First-principles data

zinc-blende AlP (space group F-43m), at 4 GPa
functional: GFN1-xTB (tight binding)
cell volume per atom: 20.4 Å³ per atom

MgO (space group Fm$\bar{3}$m, No. 225), at 12 GPa
functional: PBEsol
cell volume per atom: 8.7 Å³ per atom
measured: MgO (Fm-3m) at ambient pressure: volume 9.44 Å³/atom (diffraction)

B2 AlCo
functional: PET-OMat-S (machine-learned potential)
cell volume per atom: 11.6 Å³ per atom

B1 CNb, at 5 GPa
functional: MACE-MPA-0 (machine-learned potential)
cell volume per atom: 11.2 Å³ per atom
measured: CNb (Fm-3m) at ambient pressure: volume 11.16 Å³/atom (diffraction)

AlSiSr (space group P$\bar{6}$m2, No. 187)
functional: PBEsol
cell volume per atom: 24.1 Å³ per atom

Si$_{2}$TaZr (space group P4/mmm, No. 123)
functional: PBE
cell volume per atom: 18.2 Å³ per atom

purple plague (Al$_{2}$Au) (space group Fm$\bar{3}$m, No. 225), (001) in-plane biaxial strain of +1%
functional: PBEsol
cell volume per atom: 18.2 Å³ per atom
measured: unstrained Al2Au (Fm-3m): volume 18.00 Å³/atom (diffraction)

cubic BAs (space group F-43m), -0.75% uniaxial strain along [110]
functional: r2SCAN
cell volume per atom: 13.6 Å³ per atom
measured: unstrained BAs (F-43m): volume 13.63 Å³/atom (diffraction)

ordered Sc$_{0.75}$Al$_{0.25}$N (space group Imm2, No. 44)
functional: PET-OMAD-S (machine-learned potential)
cell volume per atom: 12.3 Å³ per atom

zinc blende AlSb, (001) in-plane biaxial strain of +1%
functional: PBE+SOC
cell volume per atom: 30.6 Å³ per atom
measured: unstrained AlSb (F-43m): volume 28.86 Å³/atom (diffraction)

Mo$_{2}$W (space group P$\bar{3}$m1, No. 164)
functional: r2SCAN
cell volume per atom: 15.7 Å³ per atom

NbAl (space group I41/amd)
functional: LDA
cell volume per atom: 16.1 Å³ per atom

hcp Cd, uniaxial [0001] strain of +1.6%
functional: r2SCAN
cell volume per atom: 22.3 Å³ per atom
measured: unstrained Cd (P63/mmc): volume 21.59 Å³/atom (diffraction)

C$_{2}$HfSi (space group R3m, No. 160)
functional: optB88-vdW
cell volume per atom: 13.1 Å³ per atom

rock-salt ScS (space group Fm-3m)
functional: PBEsol
cell volume per atom: 17.0 Å³ per atom
measured: volume 17.23 Å³/atom (diffraction)

CoPtIrAl3 (space group P4mm)
functional: PET-OMat-S (machine-learned potential)
cell volume per atom: 13.4 Å³ per atom

InN$_{3}$Sc$_{2}$ (space group I4/mmm, No. 139)
functional: PBEsol
cell volume per atom: 11.7 Å³ per atom

Li$_{5}$Zn$_{2}$ (space group R$\bar{3}$m, No. 166)
functional: LDA
cell volume per atom: 14.7 Å³ per atom

body-centered cubic K
functional: r2SCAN
cell volume per atom: 76.6 Å³ per atom
measured: volume 71.77 Å³/atom (66 K, diffraction)

perovskite F$_{3}$KV
functional: PBEsol
remark: not the ground state
cell volume per atom: 14.0 Å³ per atom
measured: volume 14.10 Å³/atom (diffraction)

Al$_{4}$NiPt$_{3}$ (space group Im$\bar{3}$m, No. 229)
functional: LDA
cell volume per atom: 13.5 Å³ per atom

ordered Cs$_{0.5}$K$_{0.5}$F (space group P4/mmm, No. 123)
functional: PET-OMAD-S (machine-learned potential)
cell volume per atom: 23.2 Å³ per atom

pyrite-type RuS2 (space group Pa-3)
functional: PBE
cell volume per atom: 15.0 Å³ per atom
measured: volume 14.72 Å³/atom (diffraction)

C54 Si$_{2}$Ti, uniaxial [010] strain of -1.5%
functional: r2SCAN
cell volume per atom: 13.8 Å³ per atom
measured: unstrained Si2Ti (Fddd): volume 14.14 Å³/atom (diffraction)